With PBEsol, we obtain for Al2YLaO6 (I-42m, #121) a calculated E_g^dir of 3.503 eV. Calculations on PtSn2S3Se3 (Cm, #8) (biaxially strained by +0.8% in the (001) plane) with HSE06@PBE yield a calculated E_g^dir of 1.804 eV. With HSE06+D3(BJ)-ATM, we obtain for AlGaIn2O6 (P-6m2, #187) (uniaxially strained by +1.5% along [11-20]) a calculated E_g^dir of 4.067 eV. Calculations on MgZnO2 (P4/mmm) (+3% uniaxial strain along [110]) with GW (G0W0@PBEsol) yield a calculated E_g^dir of 4.443 eV. As measured, MgZnO2 (alloy, P63mc) has a band gap of 4.5 eV (film). With HSE06@PBE, we obtain for ZnMg3O4 (Pmmm, #47) (-3% uniaxial deformation along [100], cell otherwise fixed) a calculated E_g^dir of 5.590 eV. With mBJ, we obtain for Pb5SSe4 (Immm) a calculated E_g^dir of 1.011 eV. Calculations on tetragonal TiBaO3 with r2SCAN yield a calculated E_g^dir of 2.641 eV. In experiments on it, the smallest direct gap is 3.13 eV (tetragonal, single crystal, 298 K, from k^2 extrapolation, optical absorption edge). Calculations on KAuS5 (Ibam) (+2.4% shear strain between [010] and [001]) with PBEsol yield a calculated E_g^dir of 1.784 eV.